Calculated properties

A (10-10)-oriented surface of Hf₂CN (space group P-3m1, No. 164) (10.9 Å thick) was studied in r²SCAN, where its workfunction equals 3.48 eV.
A (0 1 0)-oriented surface of NbW (space group Cmmm, No. 65) (15.9 Å thick) was studied in PBE, where its workfunction equals 4.56 eV.
Within PBEsol, a (10-11)-oriented surface of Sn₄As₃ (space group R-3m, No. 166) (10.6 Å thick) is found to have a workfunction of 4.51 eV.
A (0 1 0)-oriented surface of ZrTi₂N₃ (space group Immm, No. 71) (8.8 Å thick) was studied in PBE, where its workfunction equals 2.60 eV.
Within PBEsol, the (11-20) surface of GeSiCSn (space group R3m) (5.6 Å film) is found to have a workfunction of 4.84 eV.
The (10-10) surface of NiAl (space group R-3m) (3.9 Å film) was studied in PBE, where its workfunction equals 4.45 eV. Experiment gives NiAl (Pm-3m) a work function of 4.8 eV (single crystal, (110) face).
A (10-10)-oriented surface of CoAu₃Cu₂Sn₆ (space group P-3m1, No. 164) (7.2 Å thick) was studied in r²SCAN, where its workfunction equals 4.35 eV.
A (10-10) film of Re3Co (about 9 Å thick, with W for the outermost Re) was studied in r²SCAN, where its workfunction equals 4.48 eV.
Within r²SCAN, a (10-10)-oriented surface of AuInO₂ (space group R-3m, No. 166) (5.7 Å thick) is found to have a workfunction of 5.87 eV.
The (11-20) surface of Fe2SeTe (space group P-6m2) (4.0 Å film) was studied in PBE, where its workfunction equals 5.08 eV.
Within r²SCAN, the (111) surface of LuGa3 (space group Pm-3m) (4.8 Å film) (remark: doubtful) is found to have a workfunction of 3.52 eV.
A (1 1 0)-oriented surface of niobium (14.0 Å thick) was studied in WC, where its workfunction equals 4.92 eV. When it is measured, the work function is 4.33 eV ((110) face, photoelectric).
A (10-10)-oriented surface of hcp copper (10.9 Å thick) was studied in r²SCAN, where its workfunction equals 4.70 eV. In the lab, Cu (Fm-3m) shows a work function of 4.48 eV (approximate, photoelectric threshold).
Within LDA, a (1 0 0)-oriented surface of Ag₂NiSn (space group P4/nmm, No. 129) (8.4 Å thick) is found to have a workfunction of 4.74 eV.
Within LDA, a (10-11)-oriented surface of GeSb₂Se₂Te₂ (space group R-3m, No. 166) (7.1 Å thick) is found to have a workfunction of 4.82 eV.
A (1 0 0)-oriented surface of YVAs₄ (space group Pmn2₁, No. 31) (3.5 Å thick) was studied in LDA, where its workfunction equals 4.54 eV.
Within PBE, N substituting for C in a sheet of C (1 in 54) (remark: doubtful) is found to have a workfunction of 3.85 eV.
A (001) surface slab of nickel monosilicide (ca. 8 Å thick, outermost nickel exchanged for titanium) was studied in PW91, where its workfunction equals 3.78 eV.
Within rVV10, a (1 1 0)-oriented surface of rock-salt lanthanum monotelluride (11.3 Å thick) is found to have a workfunction of 3.05 eV.
Within PBEsol, a (1 0 0)-oriented surface of MnP-type palladium monosilicide (space group Pnma, No. 62) (5.5 Å thick) is found to have a workfunction of 4.98 eV.
Within optB88-vdW, a (1 1 0)-oriented surface of L21 NbRu₂Al (8.7 Å thick) is found to have a workfunction of 4.81 eV.
Within r²SCAN, the (001) surface of ThGe2 (space group Cmcm) (4.0 Å film) is found to have a workfunction of 3.89 eV.
The (11-20) surface of L11 PtPd (space group R-3m) (8.4 Å film) was studied in PBE, where its workfunction equals 5.07 eV.
A (0 1 0)-oriented surface of Hf₂TiCN₂ (space group Imm2, No. 44) (9.0 Å thick) was studied in PBE, where its workfunction equals 2.79 eV.